Computed values

Compound; Symmetry; Case; Functional; Remark; Formation energy [eV per atom]; observed
TaSi3Ge4; P-4m2, #115; -; SCAN; doubtful: it includes the strain energy of another functional's geometry; 0.4; -
SrCaSn2O6; I-42m, #121; -; DFT (PBEsol); -; -2.3; -
Be2CoO3F; R-3c; -; PBE+U; -; -2.4; -
ScCu2GaO4; P-3m1, #164; -; DFT-LDA; doubtful: it includes the strain energy of another functional's geometry; -2.1; -
CdHgS2; R3m, #160; -; DFT (PBEsol); -; -0.4; -
PbMgS2; R3m, #160; -; DFT (PBE); doubtful: it includes the strain energy of another functional's geometry; -0.8; -
HfTiO4; Pc; -; SevenNet-l3i5 (machine-learned potential); -; -3.3; HfTiO4 (orthorhombic alpha-PbO2 type, disordered, Pbcn): formation enthalpy -2034 kJ/mol (powder, 298 K, oxide-melt solution calorimetry with tabulated oxide enthalpies)
Mg2YNbO6; Cc, #9; -; r2SCAN meta-GGA; -; -3.2; -
MgYAuCd; F-43m; -; DFT (PBE); -; -0.6; -
InGaSe2; P6_3mc, #186; -; SevenNet-l3i5+D3(BJ) (machine-learned potential); -; -0.5; -
AlP; P-6m2, #187; -; DFT (PBEsol); -; -0.2; AlP (zinc blende, F-43m): formation enthalpy -167 kJ/mol (298 K)
ZrPtNi2Si4; Pm; -; DFT (PBEsol); -; -0.6; -
Bi2IrFeO6; P4mm; -; r2SCAN meta-GGA; doubtful: it includes the strain energy of another functional's geometry; -1.1; -
InAs; P4/nmm, #129; -; PET-MAD-S 1.6 (machine-learned potential); doubtful: it includes the strain energy of another functional's geometry; 0.0; InAs (F-43m): formation enthalpy -58.6 kJ/mol (298 K)
Cd3AsBi; Cmme, #67; -; PET-MAD-S 1.6 (machine-learned potential); -; 0.0; -
PbZnS2; R-3m; -; DFT (PBE); -; -0.5; -
Ba2CaReS6; I4/m, #87; -; DFT (PBEsol); -; -1.3; -
V2Se5; Pmmn, #59; -; DFT (PBEsol); -; -0.3; -
TiWCo3Ni3; Pmm2; -; DFT (PBE); -; -0.2; -
LaSc2BiO6; R3, #146; -; MACE-MPA-0+D3(BJ) (machine-learned potential); -; -3.2; -
Zr4MoNi; F-43m, #216; -; DFT (PBE); -; -0.2; -
Zn4TeSe2S; P-42m, #111; -; PET-OMat-S+D3(BJ) (machine-learned potential); -; -0.6; -
HfVS4; P-6m2, #187; in the ferromagnetic phase; r2SCAN meta-GGA; doubtful: it includes the strain energy of another functional's geometry; -1.2; -
La2PtIn5Ga5; I-4m2, #119; -; PET-OMat-S (machine-learned potential); -; -0.4; -